Computed values

Al3GaP2Sb2 (space group C2) by PBEsol (remark: doubtful) => electron effective mass 0.43 m0
Mg2La2Ag2Si3Ge (space group C2) by r2SCAN => N(E) within ~0.4 eV of E_F 0.377 states/eV per atom, frequency of the highest optical mode at Γ in the computed cell 410.7 cm^-1, enthalpy of mixing ΔH_mix from the I-4m2 end members MgLaAgSi2 and MgLaAgGe2 0.983 meV per atom
Y2Ga2AlN5 (space group R-3m), on the lattice of Y2Sc2AlN5 by HSE06 => average nearest-neighbor distance 2.252 Å, mean bond length between the Ga site and its 6 nearest neighbours 2.238 Å
Sc2InAl3N6 (space group P-3m1), -0.8% biaxial strain in the (0001) plane by r2SCAN => lowest Γ-point phonon frequency excluding acoustic modes (imaginary reported as negative) 98.62 cm^-1, lattice thermal conductivity (κ_xx + κ_yy + κ_zz)/3 at room temperature 15.03 W/m·K, lattice contribution to the thermal conductivity normal to the c axis at room temperature 16.42 W/m·K, lattice thermal conductivity κ_L along c at room temperature 12.24 W/m·K, average κ_L at room temperature (isotopically pure) 15.04 W/m·K
HfZr2As4 (space group I-42d) by PET-OMAD-S (machine-learned potential) => incompressibility 122 GPa
KRhSe2 (space group R-3m) by r2SCAN => crystal density 5.443 g/cm^3, average nearest-neighbor distance 2.709 Å, lattice constant a 3.854 Å, cell parameter along the c axis 21.34 Å, mean bond length between the K site and its 6 nearest neighbours 3.231 Å
inverse perovskite Ti3InN, (001)-plane biaxial strain: +2% by PET-OMat-S (machine-learned potential) (remark: without LO-TO splitting) => highest optical phonon frequency at Γ 604 cm^-1
lanthanum monogermanide (space group Pnma) by OFR2 (remark: doubtful: it includes the strain energy of another functional's geometry) => heat of formation -0.91 eV per atom
Nb2W2C3 (space group R3m) by r2SCAN+rVV10+SOC => N(E) within ~0.2 eV of E_F 0.416 states/eV per atom
Rh2Ni3 (space group Immm) by r2SCAN+rVV10 => net magnetization 0.90 μ_B/atom
Al6PAs4Sb (space group P3m1) by HISS => electron effective mass 0.37 m0
La2Co8AlGa (space group Immm) by HSE06 => N(E) within ~0.4 eV of E_F 0.343 states/eV per atom, spin polarisation in the vicinity of the Fermi level 10.90 %, highest spin magnetic moment among all atomic sites 2.163 μ_B, enthalpy of mixing ΔH_mix from the Cmmm end members LaCo4Al and LaCo4Ga 0.129 meV per atom
V2AlO (space group P63/mmc) by r2SCAN => crystal density 5.327 g/cm^3, average nearest-neighbor distance 2.235 Å, lattice constant a 2.708 Å, cell parameter along the c axis 14.22 Å, mean bond length between the V site and its 3 nearest neighbours 2.088 Å
ScZrAl4 (space group F-43m) by HSE06 => calculated band gap 0.00 eV
zinc telluride (space group P3m1) by PBEsol (remark: without LO-TO splitting) => highest optical phonon frequency at Γ 203 cm^-1; vs measured: ZnTe (zinc blende, F-43m): highest zone-centre phonon = 177 cm⁻¹ (single crystal, 300 K, off-resonance Raman)
TaRu2Si (space group P4/mmm) by r2SCAN => heat of formation -0.55 eV per atom
Gd3ScO (space group Pm-3m), P = 3 GPa by PBEsol (remark: not the ground state) => net magnetization 4.29 μ_B/atom
WPt3Cu2 (space group P4/mmm) by rVV10 => heat of formation -0.19 eV per atom
ZrIr2SSe5 (space group Cm), P = 3 GPa by rVV10 => lowest Γ-point phonon frequency excluding acoustic modes (imaginary reported as negative) 65.94 cm^-1
Y2Si3Ge (space group C2221) by rev-vdW-DF2 (remark: doubtful: it includes the strain energy of another functional's geometry) => enthalpy of mixing ΔH_mix from the I41/amd end members YSi2 and YGe2 18.84 meV per atom
WTi4C5 (space group I4/m) by PBEsol (remark: without LO-TO splitting) => highest optical phonon frequency at Γ 688 cm^-1
Y4Au3Cd (space group P4/mmm), same cell size and shape as Y4Au3Zn by HSE06 (remark: without LO-TO splitting) => highest optical phonon frequency at Γ 183 cm^-1
Mo2Al (space group P-3m1) by PBEsol => N(E) within ~0.4 eV of E_F 0.508 states/eV per atom, frequency of the highest optical mode at Γ in the computed cell 377.1 cm^-1
Cu2HgGeS2Se2 (space group Fmm2) by r2SCAN => crystal density 6.004 g/cm^3, average nearest-neighbor distance 2.348 Å, lattice constant a 7.966 Å, cell parameter along the b axis 8.006 Å, cell parameter along the c axis 10.80 Å, mean bond length between the Ge site and its 4 nearest neighbours 2.330 Å